Computed values

Measurements on bulk Pd1 Se1 (P42/m) find a band gap of 0.2 eV (thermal gap). the Pd1 Se1(101) surface (P42/mmc) (9.5 Å slab) was studied in DFT (r2SCAN) (remark: doubtful: the gap is so narrow that the bands may be crossed or inverted), where its theoretical VBM–CBM gap equals 0.05 eV.
In the lab, bulk AgAlS2 (I-42d) shows a band gap of 3.13 eV (single crystal, room-temperature gap). The (100) surface of AgAlS2 (Pna21) (13.2 Å film) was studied in DFT (LDA), where its theoretical VBM–CBM gap equals 1.72 eV.
When GaTe0.5Se0.5 (alloy, monoclinic, C2/m) is measured, the band gap is 1.8 eV (nanostructure, photoluminescence). Within HSE06+D3(BJ), an atomically thin sheet of Ga2 Se1 Te1 (C2/m) (1-layer) is found to have a theoretical VBM–CBM gap of 2.31 eV.
Co1 Mn1 Ru1 Sn1 (F-43m) was studied in PBEsol+SOC, where its theoretical VBM–CBM gap equals 0.00 eV.